formula & space group & system & method & remark & highest-frequency Γ mode without LO–TO splitting [cm⁻¹] & measured \\
\hline
HfZrGe$_{2}$O$_{8}$ & I-4m2, #119 & - & SevenNet-0 (machine-learned potential) & without LO-TO splitting & 847 & - \\
ordered Ga$_{0.75}$Al$_{0.25}$As & P3m1, #156 & - & GFN1-xTB (tight binding) & without LO-TO splitting & 329 & - \\
Li$_{2}$Pt$_{7}$Pd$_{7}$ & Cm, #8 & - & PET-OMat-S (machine-learned potential) & without LO-TO splitting & 339 & - \\
potassium niobate (KNbO$_{3}$) & P4mm, #99 & -1.5% uniaxial strain along [110] & r2SCAN meta-GGA & without LO-TO splitting & 635 & unstrained KNbO3 (orthorhombic perovskite, Amm2): highest zone-centre phonon = 600 cm⁻¹ (ceramic, 300 K, Raman) \\
PbAl$_{2}$ZrO$_{6}$ & I-42m, #121 & - & SevenNet-l3i5 (machine-learned potential) & without LO-TO splitting & 705 & - \\
Zr$_{2}$V$_{3}$Ni & R-3m, #166 & - & MACE-MPA-0 (machine-learned potential) & without LO-TO splitting & 190 & - \\
ordered TiGa$_{0.5}$Al$_{0.5}$ & P4/mmm, #123 & +2.25% biaxial strain in the (001) plane, other dimensions held & MACE-MPA-0 (machine-learned potential) & without LO-TO splitting & 263 & - \\
Th3Al2 & P4/mbm & +1.5% biaxial strain in the (001) plane & DFT (PBEsol) & without LO-TO splitting & 308 & - \\
L11 NiCu & - & - & DFT (PBE) & without LO-TO splitting & 279 & - \\
B3 aluminum phosphide & - & +2.4% biaxial strain in the (110) plane & rSCAN & without LO-TO splitting & 428 & unstrained AlP (F-43m): zone-centre TO phonon = 54.6 meV (300 K) \\
quartz (silica) & P3$_{2}$21, #154 & - & non-SCC DFTB (tight binding) & without LO-TO splitting & 1178 & highest zone-centre phonon = 1157 cm⁻¹ (1.5 K, infrared reflectivity fit) \\
WNb$_{3}$ & P4/mmm, #123 & +1.6% biaxial strain in the (100) plane & PET-OMat-S (machine-learned potential) & without LO-TO splitting & 235 & - \\
ordered Cs$_{0.5}$K$_{0.5}$ & Pm-3m, #221 & - & DFT (PBEsol) & doubtful: the differences between the cells may be largely numerical noise or rounding; without LO-TO splitting & 54 & - \\
Fe$_{5}$Co$_{4}$Pt & P4/mmm, #123 & - & EAM (force field) & doubtful: it relaxed to a cell whose proportions differ from the given one's by over 8%; without LO-TO splitting & 289 & - \\
lithium hexafluoroarsenate (LiAsF$_{6}$) & R-3, #148 & +2.25% shear strain between [11-20] and [1-100] & DFT (PBEsol) & without LO-TO splitting & 665 & unstrained LiAsF6 (R-3): highest zone-centre phonon = 712 cm⁻¹ (powder, infrared absorption) \\
MoSi2-type Au$_{2}$Al & - & -3% uniaxial strain along [001] & r2SCAN meta-GGA & without LO-TO splitting & 192 & - \\
Co$_{3}$Ni$_{4}$Ag & P2/m, #10 & - & EAM (force field) & without LO-TO splitting & 297 & - \\
ordered Mg$_{0.5}$Zn$_{0.5}$O & R-3m, #166 & -2% uniaxial strain along [1-100] & rigid-ion Morse (force field) & without LO-TO splitting & 714 & - \\
ordered MnS$_{0.5}$Se$_{0.5}$ & R-3m, #166 & - & PET-OMat-S (machine-learned potential) & without LO-TO splitting & 234 & - \\
AgMo$_{3}$ & Pm-3m, #221 & - & r²SCAN+rVV10 & without LO-TO splitting & 242 & - \\
Tl2InGaSe4 & I-42m & +1.5% uniaxial strain along [001] & DFT (PBE) & without LO-TO splitting & 235 & - \\
K2TaNbO6 & P4/mmm & -0.5% biaxial strain in the (110) plane & PET-MAD-S 1.6 (machine-learned potential) & without LO-TO splitting & 745 & - \\
Pb2SSe & R-3m & +4.5% shear strain between [1-100] and [0001] & MACE-MPA-0 (machine-learned potential) & without LO-TO splitting & 189 & - \\
SrLa & R-3m, #166 & - & PET-MAD-S 1.6 (machine-learned potential) & without LO-TO splitting & 105 & - \\